First-principles data

cubic perovskite LaAlO₃ (+1% axial strain in the [110] direction) was studied in PET-OMAD-S (machine-learned potential), where its strain energy equals 1.203 meV per atom and its σ (uniaxial, tension positive) equals 3.479 GPa.
Experiment gives Ge (Fd-3m) a volume of 22.64 Å³/atom (298 K, diffraction). simple cubic Ge was studied in DFT (LDA), where its cell volume per atom equals 19.0 Å³/atom.
Mg2GeSiO6 (space group R3) was studied in DFT (r2SCAN), where its static ε_r equals 9.8.
Within DFT-PBEsol, VNbO4 (space group Cmmm) (+3% biaxial strain in the (001) plane, other dimensions held) is found to have a net magnetization of 0.30 μ_B/atom.
Within PET-OMat-S (machine-learned potential), rhombohedral HgZnO₂ (space group R3m) is found to have a cell volume per atom of 15.0 Å³/atom.
Within hybrid DFT (HSE06), Ta3NbS7Se (space group P3m1) is found to have a calculated energy band gap of 0.00 eV.
Within PBE0@PBE, an isolated sheet of InGaS₂ (in the InGaSe₂ lattice) is found to have a calculated smallest valence-to-conduction band gap at the same k-point of 2.638 eV.
tetragonal Mn₆SnGeC₂ (space group P4/mmm) was studied in MACE-MPA-0 (machine-learned potential), where its formation energy from the elements equals -0.13 eV/atom.
An isolated sheet of InGaSe₂ (uniaxial ε = +3.2% along the shortest lattice translation) was studied in HSE06@PBE, where its calculated smallest valence-to-conduction band gap at the same k-point equals 2.365 eV.
orthorhombic TlBiMo₂O₆ (space group Pmm2) (+1.5% isotropic strain within the (100) plane) was studied in DFT (LDA), where its D(E) averaged from about 0.2 eV below to about 0.2 eV above E_F equals 0.312 states/eV per atom.
tetragonal SrSnO3 (space group I4/mcm) (+3% biaxial strain in the (100) plane) was studied in DFT-PBEsol (remark: doubtful), where its hole eff. mass (directional harmonic avg.) equals 1.730 m0.
Within DFT-PBEsol, tetragonal Pt₃Ni₃Sn₂ (space group P4̄m2) is found to have a lattice parameter a of 3.843 Å, a unit-cell parameter c of 7.779 Å, a ρ of 14.44 g cm⁻³, an average distance from each atom to its closest neighbor of 2.691 Å, a shortest bond length from Ni to its first coordination sphere of 2.673 Å and a distance from Ni to its farthest first-shell neighbor of 2.768 Å.